Calculated properties

r²SCAN run on ScCu4Zn8 (I4/mmm) finished: bulk modulus = 114 GPa
r²SCAN run on tetragonal Ta2Sn (I4/mmm) finished: bulk modulus = 178 GPa
r²SCAN+rVV10 run on hexagonal RbHgAs (P63/mmc) finished: bulk modulus = 31 GPa
r²SCAN run on pyrite-type CdSe2 finished: bulk modulus = 57 GPa
r²SCAN run on tetragonal Fe7Ni5 (P4/mmm) finished: bulk modulus = 188 GPa
r²SCAN run on UHfTa2C4 (R3m) finished: bulk modulus = 247 GPa
r²SCAN+rVV10 run on monoclinic LaMg3Ir (P21/m) finished: bulk modulus = 54 GPa
r²SCAN run on triclinic Ca4FeZr4Ge7O28 (P1) finished: bulk modulus = 116 GPa
r²SCAN run on tetragonal CeZnGeO (P4/nmm) finished: bulk modulus = 71 GPa
r²SCAN run on cubic RhH2 (Fm-3m) finished: bulk modulus = 204 GPa
r²SCAN+rVV10 run on tetragonal Li2Rh2C (P4/mmm) finished: bulk modulus = 127 GPa
r²SCAN run on cubic Pr3Ni6Si2 (Im-3m) finished: bulk modulus = 111 GPa
r²SCAN+rVV10 run on tetragonal GaPb2Sb (I-42d) finished: bulk modulus = 38 GPa
r²SCAN run on monoclinic CuGaTeSe (Cc) finished: bulk modulus = 61 GPa
r²SCAN+rVV10 run on rhombohedral AlSbO3 (R-3) finished: bulk modulus = 49 GPa
r²SCAN+U+rVV10 run on triclinic Ni7MoO16 (P-1) finished: bulk modulus = 77 GPa
r²SCAN run on rhombohedral Bi2CoFeO6 (R3) finished: bulk modulus = 125 GPa
r²SCAN run on monoclinic W2NiP3 (C2/m) finished: bulk modulus = 216 GPa
r²SCAN run on RbNi5Sb3 (Cmcm) finished: bulk modulus = 94 GPa
r²SCAN+U+rVV10 run on orthorhombic Sr2Mn2O5 (Pbam) finished: bulk modulus = 125 GPa
r²SCAN+rVV10 run on rhombohedral Ba2Au17 (R-3m), without spin polarization finished: bulk modulus = 122 GPa
r²SCAN+rVV10 run on orthorhombic In2SbTe3 (Immm) finished: bulk modulus = 46 GPa
r²SCAN run on beta-V2N (P-31m) finished: bulk modulus = 287 GPa
r²SCAN run on tetragonal Ni5GeAs (P4/mmm) finished: bulk modulus = 192 GPa
r²SCAN run on monoclinic Na2ZnGe2S6 (Cc) finished: bulk modulus = 25 GPa
r²SCAN run on CsNa2PS4 (I-42m) finished: bulk modulus = 25 GPa
r²SCAN run on tetragonal ScTiAs (P4/nmm) finished: bulk modulus = 114 GPa
r²SCAN+U run on triclinic Ga7Ti8IrF48 (P-1) finished: bulk modulus = 32 GPa
r²SCAN+rVV10 run on orthorhombic La3RhSb (Pnma) finished: bulk modulus = 50 GPa
r²SCAN run on cubic Gd3Sb5O12 (I-43m) finished: bulk modulus = 68 GPa
r²SCAN+rVV10 run on rhombohedral RbTaCl6 (R-3) finished: bulk modulus = 16 GPa
r²SCAN+rVV10 run on α-SnSe finished: bulk modulus = 31 GPa; vs experiment: bulk modulus 31.1 GPa (alpha-SnSe, GeS type, orthorhombic Pnma, synchrotron powder XRD in DAC)